First-principles data

| Compound | Symmetry | Case | experiment | Theory | Result |
|---|---|---|---|---|---|
| α-BiFeO₃ | - | biaxially strained by +1.2% in the (0001) plane | unstrained BiFeO3 (rhombohedrally distorted perovskite, R3c): ordered moment = 4.11 μB (single crystal, for Fe) | mBJ | highest spin magnetic moment among all atomic sites 3.998 Bohr magnetons |
| WTiV2O8 | C2/m | +4.5% uniaxial strain along [100] | - | PBE | net magnetization 0.31 Bohr magnetons per atom |